Calculated properties

Formula, Space group, System, Functional, Remark, Result, lab value
wurtzite HgTe, -, -, DFT-PBEsol, -, lowest optical-branch frequency at the BZ center (negative for an imaginary mode) 17.14 cm⁻¹, -
CoPdNi2Si2Ge2, Pm, -, DFT-r2SCAN, -, ΔHf -0.33 eV/atom, -
hexagonal Au-Ni-In compound AuNiIn, #194, -, SevenNet-l3i5 (machine-learned potential), -, mean atomic volume 16.6 Å³/atom, -
PbGeSSe, Pmc21, -1.5% biaxial strain in the (010) plane, GW (G₀W₀@PBE), -, calculated minimum direct band gap 1.166 eV, -
B2 AlCo, #221, with the lattice vectors of CoFe, revPBE, doubtful, ⟨vF⟩ 2.982 10⁵ m/s, -
L12 Ir3Ta, -, -, DFT (LDA), -, "near-Fermi-level density of states (DOS, window half-width ≈ 0.2 eV) 0.356 states/eV per atom; ⟨vF⟩ 6.342 10⁵ m/s", -
trigonal ZrSi3C4, #156, -, DFT-r2SCAN, -, direction-averaged hole mass mh (harmonic mean) 0.464 m0, -
Sn3ZrS7Se, -, sheet, HSE03, -, calculated Eg 1.21 eV, -
rhombohedral ordered InP0.25As0.75, #160, -, PET-OMat-S+D3(BJ) (machine-learned potential), -, mean atomic volume 27.8 Å³/atom, -
BCT-ZnO, -, under uniaxial strain of +2% in the [001] direction, DFT-PBE, without LO-TO splitting, highest Γ-point phonon frequency 541 cm⁻¹, "unstrained ZnO (P63mc): highest zone-centre phonon 551.7 cm⁻¹ (single crystal, 10 K, inelastic neutron scattering)"
monoclinic Ga6Te2Se3S, #8, -, r2SCAN+D3(BJ), -, ΔHf -0.59 eV/atom, -
rock-salt TaC, -, -, DFT-r2SCAN, without LO-TO splitting, highest Γ-point phonon frequency 536 cm⁻¹, -
InGaCdO4, R3m, on the lattice of InGaZnO4, DFT-PBEsol, -, calculated Eg 1.03 eV, -
monoclinic HfO2, #14, "(001) biaxial strain, ε∥ = +1.5%, ε⊥ = 0", DFT-PBEsol, doubtful, direction-averaged hole mass mh (harmonic mean) 2.381 m0, -
Ba2PbGeO6, P4/mmm, -, DFT-PBEsol, -, ΔHf -2.03 eV/atom, -
hexagonal Ca2Ge (calcium germanide), #194, under 8 GPa pressure, TPSS, -, "near-Fermi-level density of states (DOS, window half-width ≈ 0.2 eV) 0.074 states/eV per atom", -